Calculated properties

With GGA-PBEsol, we obtain for Mg2Ni4C [I41/amd] a shear modulus of elasticity of 72 GPa and a Young modulus of 187 GPa.
With r²SCAN, we obtain for cubic V₃Al₂C [P4₁32] a shear modulus of elasticity of 131 GPa and a Young modulus of 323 GPa.
With r²SCAN, we obtain for cubic Mg₃CdS₄ [P-43m] a mass density of 2.80 g/cm3, an energy above the lowest-energy combination of other phases of 22 meV per atom and an atomization energy per atom of 3.68 eV per atom.
Calculations on monoclinic SrP₃ [C2/m] with an optimally tuned hybrid (PBE-based, with a spin-orbit correction) yield a min. direct gap minus Eg (optimally tuned hybrid DFT) of 0.00 eV.
With r²SCAN, we obtain for tetragonal Sr₄LaSe₅ [I4/mmm] a shear modulus of elasticity of 32 GPa and a Young modulus of 79 GPa.
Calculations on monoclinic Ba₃Ti₃O₈ [C2/m] with r2SCAN+rVV10 (remark: the magnetic order is undecided) yield a largest atom-resolved magnetic moment of 0.39 μB, a volume magnetization μ0M of 0.12 T, a magnitude of the spin polarisation P at the Fermi energy of 89 % and an energetic preference for ferromagnetism over the lowest-lying alternative ordering of 2 meV per magnetic atom.
With HSE, we obtain for trigonal GaGeS [P-3m1] a calculated VBM–CBM gap of 0.71 eV.
Calculations on Li3Ni4Al2 [P-3m1] with r²SCAN yield a net magnetization of 0.00 μB/atom.
Calculations on orthorhombic BaGaF₅ [P2₁2₁2₁] with r²SCAN yield an average volume per atom of 13.9 Å^3/atom. Experimentally, it has a volume of 14.02 Å³/atom (diffraction).
With HSE, we obtain for cubic Tl₃TaSe₄ [I-43m] a calculated VBM–CBM gap of 2.78 eV.
Calculations on hexagonal Nb₅Si₃(10-12) [P6₃/mcm] with r²SCAN yield a work function of 4.26 eV.
Calculations on Hf3TiO8 [I-42m] with HSE yield a calculated min. direct gap of 5.40 eV, a mass density of 9.05 g/cm3 and an energy above the lowest-energy combination of other phases of 44 meV per atom.
Calculations on monoclinic K₂ZrGe₂O₇ [C2/c] with r²SCAN yield a shear modulus of elasticity of 42 GPa and a Young modulus of 104 GPa.
Calculations on cubic Sr₁₆TiGe₁₅O₄₈ [Fm-3m] with r2SCANh yield a calculated VBM–CBM gap of 2.43 eV.
Calculations on the (102) surface of Ga3AlP4 [I-42m] with r²SCAN yield a valence band maximum below the vacuum level of 5.67 eV.
Calculations on Sn8Nb7O24(AsO4) [Cm] with r2SCANh yield a heat of formation of -2.13 eV per atom.